Calculated properties

| formula | symmetry | system | experimental value | theory | remark | result |
|---|---|---|---|---|---|---|
| Y2KF7 | No. 65 | - | - | HSE06+BSE | - | E_b (lowest direct exciton) 1.421 eV; lowest optically allowed excitonic transition energy 7.237 eV; index of refraction n at a wavelength of 589 nm accounting for electron-hole attraction 1.528 |
| molybdenum dichloride dioxide | No. 26 | - | - | HSE06+BSE | - | E_b (lowest direct exciton) 1.272 eV |
| wolframite-type magnesium molybdate | No. 13 | - | MgMoO4 (C2/m): refractive index 1.83 (powder, at 589 nm, middle principal value, grain immersion in white light) | HSE06+BSE | - | E_b (lowest direct exciton) 0.731 eV; lowest optically allowed excitonic transition energy 3.309 eV; index of refraction n at a wavelength of 589 nm accounting for electron-hole attraction 2.367 |
| YBaF5 | No. 123 | (001) biaxial strain, ε = -0.75% | - | HSE06+BSE | - | E_b (lowest direct exciton) 1.203 eV; index of refraction n at a wavelength of 589 nm accounting for electron-hole attraction 1.685 |
| ZrKRbF6 | No. 149 | - | - | HSE06+BSE | - | E_b (lowest direct exciton) 3.914 eV; lowest optically allowed excitonic transition energy 6.150 eV; index of refraction n at a wavelength of 589 nm accounting for electron-hole attraction 1.466 |
| hafnon (hafnium silicate) | - | (110) biaxial strain, ε = -1% | - | HSE06+BSE | - | E_b (lowest direct exciton) 1.051 eV; lowest optically allowed excitonic transition energy 6.596 eV; index of refraction n at a wavelength of 589 nm accounting for electron-hole attraction 2.008 |
| WAlLuO6 | No. 149 | - | - | HSE06+BSE | doubtful | E_b (lowest direct exciton) 0.783 eV; lowest optically allowed excitonic transition energy 3.807 eV; index of refraction n at a wavelength of 589 nm accounting for electron-hole attraction 2.247 |
| KH2N | P21/m | - | - | G0W0+BSE | - | E_b (lowest direct exciton) 1.056 eV; lowest optically allowed excitonic transition energy 4.398 eV; index of refraction n at a wavelength of 589 nm accounting for electron-hole attraction 1.649 |